DFT results

Crystal; Space group; Case; Method; Result; expt.
monoclinic InGaAlN₃; Cm, no. 8; (001) in-plane biaxial strain of +3%; DFT-PBEsol; "a-axis length 12.48 Å; cell length b 3.362 Å; c 7.601 Å; calculated density 5.489 g/cc; ⟨d_NN⟩ 1.962 Å; shortest N–neighbor distance in the first coordination shell 1.893 Å"; -
W3MoSe8; Pmm2; -; rev-vdW-DF2; "a-axis length 3.303 Å; cell length b 13.07 Å; c 5.721 Å; calculated density 8.598 g/cc; ⟨d_NN⟩ 2.544 Å; shortest Mo–neighbor distance in the first coordination shell 2.541 Å"; -
Li2NbBiO6; R-3; +2.4% biaxial strain in the (0001) plane; DFT-PBEsol; "a-axis length 5.336 Å; c 13.99 Å; calculated density 5.949 g/cc; ⟨d_NN⟩ 2.001 Å; shortest Li–neighbor distance in the first coordination shell 1.994 Å; d_max from Li to its first coordination shell 1.994 Å"; -
B2 WMo; Pm-3m; -; DFT-PBE; "a-axis length 3.170 Å; calculated density 14.59 g/cc; ⟨d_NN⟩ 2.745 Å"; -
cubic ordered BaZr₀.₅Ti₀.₅O₃; Fm3̄m, no. 225; at 5 GPa; DFT-PBE; "a-axis length 8.160 Å; calculated density 6.232 g/cc; ⟨d_NN⟩ 2.174 Å; shortest Ti–neighbor distance in the first coordination shell 1.982 Å; d_max from Ti to its first coordination shell 1.982 Å; volume change -2.946 %"; -
La3CI5; P-1; -; DFT-PBEsol; "a-axis length 7.898 Å; cell length b 9.588 Å; c 9.703 Å; calculated density 5.340 g/cc; ⟨d_NN⟩ 2.771 Å"; a = 7.955 Å (diffraction, on the paper's own axes)
InAl5N6; Cm; -1% uniaxial strain along [100]; DFT-PBEsol; "a-axis length 16.42 Å; cell length b 3.180 Å; c 5.130 Å; calculated density 4.138 g/cc; ⟨d_NN⟩ 1.902 Å; shortest N–neighbor distance in the first coordination shell 1.840 Å"; -
Pb2ZrSnSe6; Cm; -; DFT-PBEsol; "a-axis length 12.74 Å; cell length b 8.654 Å; c 5.689 Å; calculated density 5.856 g/cc; ⟨d_NN⟩ 2.591 Å; β (conventional cell) 96.87 degrees"; -
tetragonal AGS; -; (001) in-plane biaxial strain of +2%; DFT-PBE; "a-axis length 5.900 Å; c 10.38 Å; calculated density 4.444 g/cc; ⟨d_NN⟩ 2.400 Å; shortest Ga–neighbor distance in the first coordination shell 2.337 Å; d_max from Ga to its first coordination shell 2.337 Å"; unstrained AgGaS2 (I-42d): a = 5.757, c = 10.304 Å (X-ray diffraction), density = 4.7 g/cm³
tetragonal Fe₂Co₃Ni₃; P4̄m2, no. 115; -; DFT-PBEsol; "a-axis length 3.504 Å; c 6.888 Å; calculated density 9.124 g/cc; ⟨d_NN⟩ 2.449 Å; shortest Ni–neighbor distance in the first coordination shell 2.450 Å; d_max from Ni to its first coordination shell 2.477 Å"; -
monoclinic CuInW₂O₈; C2/c, no. 15; (001) in-plane biaxial strain of -1%; DFT-PBEsol; "a-axis length 9.449 Å; cell length b 11.52 Å; c 5.020 Å; calculated density 8.197 g/cc; ⟨d_NN⟩ 1.899 Å; shortest Cu–neighbor distance in the first coordination shell 2.049 Å"; CuInW2O8 (C2/c): a = 9.658, b = 11.65, c = 4.986 Å (X-ray diffraction, on the paper's own axes)
hexagonal tantalum diselenide (TaSe₂); P6₃/mmc, no. 194; at 1 GPa; PBE+D3(BJ); "a-axis length 3.412 Å; c 12.52 Å; calculated density 8.918 g/cc; ⟨d_NN⟩ 2.591 Å; shortest Ta–neighbor distance in the first coordination shell 2.591 Å; d_max from Ta to its first coordination shell 2.591 Å"; "TaSe2 (2H (C27), P63/mmc) at ambient pressure: a = 3.436 Å; TaSe2 (2H, P63/mmc) at ambient pressure: density = 8.66 g/cm³"